PBE0 predicts that tetragonal Pb3ZrTi2O9 [P4mm] (+0.8% uniaxial strain along [001]) has a computed band-gap energy of 3.9 eV.
optB88-vdW predicts that monoclinic ZrMoS4 [Cm] has a computed band-gap energy of 0.0 eV.
PBE predicts that cubic SrSnO3 (strontium tin oxide) [Pm-3m] (on the lattice of BaSnO3) (remark: doubtful) has a computed band-gap energy of 0.3 eV. In the lab, unstrained SrSnO3 (Pnma) shows a band gap of 3.9 eV (powder, 295 K, UV-Vis-NIR reflectance).
PBE gives In4P3As [R-3m] (-1.6% biaxial strain in the (10-10) plane) a computed band-gap energy of 0.0 eV.